Simulation summary

* orthorhombic GaAl₂N₃ (space group Cmc2₁): evGW0 from r²SCAN least direct gap by evGW0 5.55 eV; vs expt.: GaAl2N3 (alloy, P63mc): band gap 4.87 eV (film, optical transmittance and reflectance)
* monoclinic PbS₅ (space group P2₁/m): evGW0 from r²SCAN least direct gap by evGW0 1.00 eV
* monoclinic IrPtP₄ (space group P2₁/c): evGW0 from r²SCAN least direct gap by evGW0 1.32 eV
* rhombohedral AuGaO₂ (space group R3̄m): evGW0 from r²SCAN least direct gap by evGW0 2.98 eV
* chalcopyrite beryllium silicon nitride (space group I4̄2d): evGW0 from r²SCAN least direct gap by evGW0 5.89 eV
* tetragonal indium(II) oxide (InO) (space group I4/mmm): evGW0 from r²SCAN least direct gap by evGW0 2.05 eV
* rhombohedral CoSc₃O₆ (space group R3̄): evGW0 from r²SCAN least direct gap by evGW0 3.84 eV
* orthorhombic LiZnInAsP (space group Pmm2): evGW0 from r²SCAN least direct gap by evGW0 1.28 eV